First-principles data

CdHg3Se3Te (R3m); vdW-DF2; bulk modulus B_0: 33 GPa
ZnI2 (P-3m1), on the lattice of ZnAt2; LDA; lowest optical phonon frequency at Γ (imaginary shown as negative): 50.57 cm^-1
BiNbO4 (C2/c), -1% biaxial strain in the (001) plane; MACE-MPA-0 (machine-learned potential); V/N: 13.4 Å³ per atom; vs experimental value: unstrained BiNbO4 (P-1): volume = 13.55 Å³/atom (diffraction)
Rb2PbZnF6 (Fm-3m); r2SCAN; formation energy: -2.76 eV atom⁻¹
hafnium tantalum titanium nitride (HfTaTi₂N₄) (Cmmm); PET-OMAD-S (machine-learned potential); V/N: 10.2 Å³ per atom
Hf₂CSb (P6₃/mmc); BLYP; V/N: 18.3 Å³ per atom
intermetallic WRu₃In₂ (P4/mmm); HSE06; theoretical bandgap energy: 0.00 eV
ScGaAl2N4 (P2/m); r2SCAN; V/N: 9.4 Å³ per atom
Ta₂Si₃Ge₅ (R3m); PBEsol; formation energy: 0.51 eV atom⁻¹
SiGe₉ (I4̄m2), uniaxial strain ∥ [110]: -0.8%; PBEsol (remark: without LO-TO splitting); maximum zone-center phonon frequency (no LO-TO splitting): 390 cm^-1
scandium tungsten oxide (ScWO₄) (Cmmm); HSE06 (remark: without LO-TO splitting); maximum zone-center phonon frequency (no LO-TO splitting): 867 cm^-1
Na2CdZn3AlGaSe8 (P1), on the lattice of Na2CdZn3AlGaS8; r2SCAN (remark: doubtful: this method may have relaxed the cell to another structure than the given one); lowest optical phonon frequency at Γ (imaginary shown as negative): 15.22 cm^-1; average electronic part of the relative permittivity: 5.595
intermetallic RuCu₅ (R32); r2SCAN; V/N: 12.0 Å³ per atom
indium aluminum phosphide (In₂Al₃P₅) (Imm2); HSE06; theoretical bandgap energy: 2.25 eV
calcium cadmium aluminum oxide (CaCdAl₈O₁₄) (C2); r2SCAN; total (electronic + ionic) dielectric constant: 9.0
Ru2Pt3Ag (P4/mmm), on the lattice of Ru2Ni3Ag; r²SCAN-L; average DOS within approximately ±0.2 eV of the Fermi level: 1.103 states/eV per atom
Sn₂SSe (Cm); r2SCAN (remark: doubtful: the cell's symmetry or starting geometry may have kept it from a lower structure); highest Γ-point phonon frequency of the simulation cell: 195.9 cm^-1
europium gold germanide (EuAuGe) (P6̄m2); PBEsol; density: 10.75 g/cm³; mean NN distance: 2.801 angstrom; lattice parameter along the a axis: 4.513 angstrom; c lattice constant: 3.693 angstrom; ⟨d_NN⟩ (Eu site, 12-fold coordination): 3.193 angstrom
intermetallic MgHfAu₂ (Fm3̄m), same cell size and shape as MgHfPd₂; HSE06; average DOS within approximately ±0.2 eV of the Fermi level: 0.370 states/eV per atom; mean Fermi velocity ⟨v_F⟩: 8.046 10⁵ m/s
LuMgNO (P4/mmm), +2% biaxial strain in the (110) plane; r²SCAN50; theoretical bandgap energy: 5.04 eV
Sc₂SiSe (P4/mmm); LDA; formation energy: -1.26 eV atom⁻¹
magnesium cadmium zinc telluride (Mg₃CdZn₄Te₈) (P3m1); PBEsol (remark: doubtful); average electronic part of the relative permittivity: 7.653; orientation-averaged phonon thermal conductivity at 300 K: 4.632 W/m·K; phonon thermal conductivity κ_ph in the plane normal to c at 300 K: 5.448 W/m·K; c-axis lattice thermal conductivity at 300 K: 2.999 W/m·K; directionally averaged lattice thermal conductivity at 300 K without isotope scattering: 4.741 W/m·K; zero-frequency electronic refractive index (directional average): 2.767
PbLaNaSeTe₂ (Cmcm); r2SCAN; lowest optical phonon frequency at Γ (imaginary shown as negative): -43.11 cm^-1
calcium lead titanium oxide (CaPbTi₂O₆) (Amm2); LDA (remark: doubtful: it relaxed to a cell whose proportions differ from the given one's by over 8%); V/N: 11.8 Å³ per atom